Computed values

vdW-DF-cx gives marcasite-type RuAs2 in Pnnm (+2% biaxial strain in the (001) plane) a calculated band gap of 0.48 eV. Experiment gives unstrained RuAs2 (Pnnm) a band gap of 0.8 eV (powder, 300 K, optical reflectance).